Computed values

Nb (Fd3̄m)
functional: MACE-MPA-0 (machine-learned potential)
volume: 19.0 Å³ per atom
experiment: Nb (Im-3m): volume = 18.56 Å³/atom (diffraction)

AgGa₂Al₃ intermetallic (C2/m)
functional: r2SCAN meta-GGA
volume: 16.5 Å³ per atom

In₂Ga₃P₃S₃ (Pmm2)
functional: GGA-PBEsol
volume: 22.8 Å³ per atom

KAg₂PSe₄ (I4̄2m)
functional: HSE06 hybrid DFT
volume: 26.7 Å³ per atom